Simulation summary

With rev-vdW-DF2, we obtain for AlAsBN (R3m) a bulk modulus of 148 GPa.
With PBE, we obtain for BaP2Rh2 (I4/mmm) a density of states within about 0.2 eV of the Fermi level of 0.743 states/eV per atom.
Calculations on silver bifluoride (AgHF2) (R-3m) with PBE yield a formation energy of -1.31 eV per atom.
Calculations on Cr3Si-type PtV3 with LAK (remark: doubtful: it includes the strain energy of another functional's geometry) yield a formation energy of -0.48 eV per atom.
Calculations on rock-salt barium selenide (Fm-3m) (uniaxial strain ∥ [110]: -1%) with PBEsol yield a volume of 35.1 Å³ per atom. Measurements on unstrained BaSe (Fm-3m) find a volume of 35.94 Å³/atom (diffraction).
With PBEsol, we obtain for indium phosphide (InP) a density of 4.760 g/cm³, a mean distance to the nearest neighbour of 2.547 Å, a lattice constant a of 5.881 Å and a mean distance from the In site to its 4 nearest neighbours of 2.547 Å. In experiments on it, the density is 4.81 g/cm³ and a = 5.869 Å (cubic).
With WC, we obtain for NaCl-type potassium iodide a theoretical band gap of 3.90 eV. In the lab, it shows a band gap of 6.3 eV.
With PBE, we obtain for rock-salt scandium nitride (Fm-3m) a density of states within about 0.2 eV of the Fermi level of 0.022 states/eV per atom.
With r2SCAN+rVV10, we obtain for Pb (Fm-3m) (at 1 GPa) a volume of 29.8 Å³ per atom. In the lab, Pb (Fm-3m) at ambient pressure shows a volume of 30.32 Å³/atom (diffraction).
Calculations on zinc-blende boron arsenide (external pressure of 8 GPa) with GFN1-xTB (tight binding) yield a volume of 12.5 Å³ per atom. Measurements on BAs (F-43m) at ambient pressure find a volume of 13.63 Å³/atom (diffraction).
Calculations on D022 titanium trialuminide (I4/mmm) with LDA yield a theoretical band gap of 0.00 eV. In experiments on TiAl3 (phase not stated), the band gap is 0 eV (metallic, no gap).
Calculations on B2GaN2P (I-4m2) with r2SCAN (remark: without LO-TO splitting) yield a highest zone-center phonon frequency of 943 cm⁻¹.
Calculations on AlCNb2 MAX phase (P63/mmc) (external pressure of 2 GPa) with PBEsol yield a volume of 14.2 Å³ per atom.
Calculations on CuAu-ordered AsGa2P ((001) in-plane biaxial strain of +1.5%) with GFN1-xTB (tight binding) yield an energy relative to the unstrained cell of 2.855 meV/atom and a mean in-plane stress, positive in tension of 1.318 GPa.
With LDA, we obtain for fluorite cadmium fluoride (Fm-3m) ((001) in-plane biaxial strain of +0.8%) (remark: doubtful) a hole mass (harmonic mean over directions) of 2.717 m_e.
With PBEsol, we obtain for rhombohedral Sb (R-3m) (at 2 GPa) an elastic constant C44 of 52.15 GPa, a Poisson's ratio (Hill average) of 0.262, a longitudinal speed of sound in a polycrystal of 3.736 km/s, a transverse speed of sound in a polycrystal of 2.123 km/s, an elastic Debye temperature of 229.8 K and a mean Fermi velocity of 6.725 10⁵ m/s. Experimentally, Sb (R-3m) at ambient pressure has a C44 of 39.3 GPa (single crystal, 295 K), a Poisson's ratio of 0.33 (293 K) and a Debye temperature of 200 K (calorimetric, heat capacity Debye fit). Experimentally, Sb (rhombohedral, R-3m) at ambient pressure has a longitudinal speed of sound of 3140 m/s, or 3.14 km/s (293 K). Experimentally, Sb (α-As type, R-3m) at ambient pressure has a transverse speed of sound of 1800 m/s.
With PBEsol, we obtain for rutile tin dioxide ((001) in-plane biaxial strain of -4.5%) a lowest optical phonon at the zone centre (negative if imaginary) of 35.90 cm⁻¹, a mean lattice thermal conductivity at 300 K of 24.27 W/(m K), a lattice thermal conductivity across the c axis at 300 K of 22.70 W/(m K) and a mean lattice thermal conductivity at 300 K with a single isotope of each element of 24.96 W/(m K). In experiments on unstrained SnO2 (P42/mnm), the thermal conductivity is 0.295 W/(cm K) (ceramic, 338.2 K, 98 wt% SnO2, bulk density 6.5 g/cm3). In experiments on unstrained SnO2 (rutile, P42/mnm), the thermal conductivity is 55 W/(m K) (in the basal plane).
Calculations on AlB2-type niobium diboride with MS2 yield a density of states within about 0.4 eV of the Fermi level of 0.328 states/eV per atom.
With PBE0@PBE, we obtain for MgO2Zn (P-4m2) ((100) in-plane biaxial strain of -2%) a theoretical band gap of 4.49 eV. In the lab, MgO2Zn (alloy, P63mc) shows a band gap of 4.5 eV (film).
Calculations on TiCu2Pt (Fm-3m) with PET-OMAD-S (machine-learned potential) (remark: without LO-TO splitting) yield a highest zone-center phonon frequency of 245 cm⁻¹.
With PBEsol, we obtain for VN (P-62m) a density of 5.972 g/cm³, a mean distance to the nearest neighbour of 1.914 Å, a lattice constant a of 4.857 Å, a lattice constant c of 2.652 Å and a mean distance from the V site to its first shell of neighbours of 1.981 Å. Experiment gives VN (cubic, Fm-3m) a density of 6.04 g/cm³.
Calculations on Y3PbS4 (Pm-3m) with PET-OMAD-S (machine-learned potential) yield a volume of 21.7 Å³ per atom.
With PBEsol, we obtain for Pb3SiO8 (Immm) a highest zone-centre vibration of the computed cell of 692.6 cm⁻¹.
With PBE+D4, we obtain for HgS2Zn (P3m1) a formation energy of -0.51 eV per atom.
With PBEsol, we obtain for cadmium oxide (CdO) (Fm-3m) (external pressure of 6 GPa) a shear modulus (Hill average) of 54.14 GPa, a Young's modulus (Hill average) of 147.2 GPa, an elastic constant C11 of 269.5 GPa, an elastic constant C12 of 127.6 GPa, an elastic constant C44 of 45.14 GPa and a Poisson's ratio (Hill average) of 0.360.
Calculations on lithium hexafluorophosphate (LiPF6) (R-3) with PBEsol yield a bulk modulus of 20 GPa.
Calculations on delta-AuSn (P63/mmc) with r2SCAN yield a resistivity at 300 K of 12.0 μΩ cm. When it is measured, the resistivity is 10 μΩ cm (nickel arsenide structure, 298 K, approximate).
With PBEsol, we obtain for HgMgS2 (P-4m2) (uniaxial strain ∥ [001]: -1%) a volume of 23.8 Å³ per atom.
With PBEsol, we obtain for MAX-phase CGaTi2 (remark: doubtful) a resistivity at 300 K of 13.5 μΩ cm.
Calculations on ZnSiN2 (P3m1) (+2% biaxial strain in the (0001) plane, other dimensions held) with PBE+D3(BJ) yield a theoretical smallest direct gap of 0.734 eV.
With PBEsol, we obtain for fluorite-type strontium fluoride ((001) in-plane biaxial strain of -3.6%) an energy relative to the unstrained cell of 19.86 meV/atom and a mean in-plane stress, positive in tension of -5.337 GPa.
Calculations on spinel lithium molybdate with HSE06@PBE yield a theoretical smallest direct gap of 5.824 eV.